Computed values

compound & space group & system & functional & remark & result & lab value \\
\hline
YScCS & P6̄m2 & - & HISS & without LO-TO splitting & highest phonon wavenumber at q = 0 (without LO–TO splitting) 622 cm⁻¹ & - \\
intermetallic Zn₃Cd & R3̄m & using the Zn₃In cell parameters & GGA-PBEsol & - & ρ × λ parallel to the c axis 8.676 10⁻¹⁶ Ω m² & - \\
intermetallic SrMg₅ & P6/mmm & - & HSE & without LO-TO splitting & highest phonon wavenumber at q = 0 (without LO–TO splitting) 278 cm⁻¹ & - \\
L12 FePd₃ & Pm3̄m & - & HSE & - & net magnetization 1.15 μ_B/atom & saturation moment per atom = 1.147 μB (experimental moment per unit cell) \\
ZnCd₃Sb₄P₄ & P1 & - & HSEsol & doubtful: it includes the strain energy of another functional's geometry & mixing enthalpy with respect to C2 CdSbP and C2 ZnSbP -1.142 meV per atom & - \\
beta1-Cu3Al & Fm-3m & -1.5% uniaxial strain along [111] & BLYP & without LO-TO splitting & highest phonon wavenumber at q = 0 (without LO–TO splitting) 287 cm⁻¹ & - \\
Ga₂AlBAs₄ & I4̄2m & - & GGA-PBEsol & doubtful & direction-averaged optical dielectric constant 12.35; isotropic average of the lattice thermal conductivity tensor at 300 K 34.84 W/m-K; in-plane (⊥ c) lattice thermal conductivity at 300 K 36.89 W/m-K; c-axis component of the lattice thermal conductivity tensor at 300 K 30.75 W/m-K; isotopically pure lattice thermal conductivity κ_pure at 300 K, averaged over x, y and z 35.44 W/m-K; polarization-averaged long-wavelength refractive index 3.514 & - \\
InGaAl₂SbAs₃ & Cm & - & GGA-PBEsol & - & mean atomic volume 25.5 Å3/atom & - \\